Mn2CoGa (F-43m), +2.4% biaxial strain in the (001) plane; r2SCAN meta-GGA; volume: 13 Å³ per atom
cubic potassium tetrahydridoborate (No. 216); SevenNet-0+D3(BJ) (machine-learned potential); volume: 12 Å³ per atom [experiment: KBH4 (P42/nmc): volume 12.01 Å³/atom (diffraction)]
TaRu5Si4 (P4/mmm), +1.5% biaxial strain in the (110) plane; SevenNet-0 (machine-learned potential); volume: 14 Å³ per atom
BaAuIn (No. 187); PET-MAD-S 1.6 (machine-learned potential); volume: 31 Å³ per atom
PtSiGe (No. 31); DFT-LDA; volume: 16 Å³ per atom
In3Al2P4Sb (No. 160), +1.5% isotropic strain within the (0001) plane; r2SCAN+rVV10; volume: 26 Å³ per atom
Ga2InSb2 (No. 164); HSE06 hybrid DFT; volume: 28 Å³ per atom
Li2MgCdBiSb (No. 25); DFT (PBEsol); volume: 25 Å³ per atom
Be4Te3O (No. 215); PET-OMat-S (machine-learned potential); volume: 18 Å³ per atom
Ge3Si (No. 51), +3% isotropic strain within the (010) plane; vdW-DF3-opt2; volume: 23 Å³ per atom
Sn2CSi (P-6m2); HSE06 hybrid DFT; volume: 21 Å³ per atom
Mg2PbGeAs4 (No. 82); HSE06 hybrid DFT; volume: 27 Å³ per atom
Mg3SSe2 (No. 156); WC; volume: 25 Å³ per atom
NbSe2 (R-3m); r2SCAN+D3(BJ); volume: 22 Å³ per atom [experiment: NbSe2 (P-6m2): volume 22.24 Å³/atom (diffraction)]
Sc2Zr2FeRuCo2 (No. 107), -1.2% isotropic strain within the (001) plane; r2SCAN meta-GGA; volume: 16 Å³ per atom
Hg2Pb2AsP2Sb (No. 5); HSE03; volume: 30 Å³ per atom